DFT results

## MnFeNi₄ (Pmmm)
MACE-MPA-0 (machine-learned potential) results
volume: 11.5 A^3/atom

## Cd₂Zn₃S₅ (R3m)
Stillinger-Weber (force field) results
volume: 21.7 A^3/atom

## NaGaO₂ (sodium metagallate) (R-3m), (0001) in-plane biaxial strain of +3%
DFT-PBEsol results
volume: 10.8 A^3/atom
experimental value: unstrained NaGaO2 (Pna21): volume = 13.12 Å³/atom (diffraction)

## KRhSe₂ (R3m)
PET-OMat-S (machine-learned potential) results
volume: 23.5 A^3/atom

## MoRhCu₄ (F-43m)
SOGGA results
volume: 12.1 A^3/atom

## Ga₃B₄P₇ (I-4m2), 1.5 GPa
DFT (LDA) results
volume: 14.4 A^3/atom

## Si₇C (P-4m2), (001) in-plane biaxial strain of +1%
MS1 results
volume: 17.7 A^3/atom

## Ba4N2FI (R-3m)
DFT (LDA) results
volume: 25.3 A^3/atom